{"compound": "tetragonal Hf-Ru-Cu compound Hf₂RuCu", "space_group": "P4/mmm, #123", "method": "DFT (PBEsol)", "V/N [A^3/atom]": 16.5}
{"compound": "tetragonal Au-Ga-Bi compound Au₃GaBi₂", "space_group": "I4/mmm, #139", "method": "DFT (r2SCAN)", "V/N [A^3/atom]": 23.8}
{"compound": "monoclinic Nb-V-Mo compound Nb₅VMo₂", "space_group": "C2, #5", "system": "[100] axis strained uniaxially by -4.5%", "method": "DFT (PBEsol)", "V/N [A^3/atom]": 16.2}
{"compound": "trigonal magnesium cadmium oxide (Mg₂CdO₃)", "space_group": "P3̄m1, #164", "system": "under biaxial strain of -1.6% in the (101̄0) plane", "method": "DFT (LDA)", "V/N [A^3/atom]": 10.1}
{"compound": "monoclinic K₃Br₂ClF₆", "space_group": "C2/m, #12", "method": "HISS", "V/N [A^3/atom]": 23.8}
{"compound": "K3OI", "space_group": "Pm-3m", "lab value": "volume = 29.49 Å³/atom (diffraction)", "method": "DFT (r2SCAN)", "V/N [A^3/atom]": 29.7}
{"compound": "monoclinic strontium gallium oxide (SrGa₄O₇)", "space_group": "C2/c, #15", "system": "[001] axis strained uniaxially by +1.6%", "lab value": "unstrained SrGa4O7 (C2/c): volume = 14.11 Å³/atom (diffraction)", "method": "hybrid DFT (HSE06)", "V/N [A^3/atom]": 14.4}
{"compound": "monoclinic K₂HfCl₂I₄", "space_group": "C2/m, #12", "method": "rev-vdW-DF2", "V/N [A^3/atom]": 36.3}
{"compound": "VPd2Au", "space_group": "P4/mmm", "system": "-1.5% uniaxial strain along [100]", "method": "SevenNet-0 (machine-learned potential)", "V/N [A^3/atom]": 15.3}
{"compound": "orthorhombic cesium sodium titanium telluride (Cs₂Na₂TiTe₄)", "space_group": "C222, #21", "method": "PET-MAD-S 1.6 (machine-learned potential)", "V/N [A^3/atom]": 42.5}
{"compound": "cubic CH₄", "space_group": "I4̄3m, #217", "system": "at 1.5 GPa", "method": "PET-OMat-S+D3(BJ) (machine-learned potential)", "V/N [A^3/atom]": 7.8}
{"compound": "NiZn2Si", "space_group": "I4/mmm", "method": "DFT (PBEsol)", "V/N [A^3/atom]": 12.5}
{"compound": "monoclinic SbSBr", "space_group": "C2/m, #12", "lab value": "SbSBr (Pnma): volume = 26.18 Å³/atom (diffraction)", "method": "vdW-DF2", "V/N [A^3/atom]": 30.9}
{"compound": "tetragonal In₂NAs", "space_group": "P4̄m2, #115", "system": "under biaxial strain of -0.8% in the (001) plane", "method": "DFT (PBEsol)", "V/N [A^3/atom]": 21.0}
{"compound": "Fr2Cu2TiTe4", "space_group": "C222", "method": "DFT (PBEsol)", "V/N [A^3/atom]": 31.9}
{"compound": "rhombohedral silver indium tin antimonide (Ag₂InSnSb₂)", "space_group": "R3m, #160", "method": "PET-OMat-S (machine-learned potential)", "V/N [A^3/atom]": 26.4}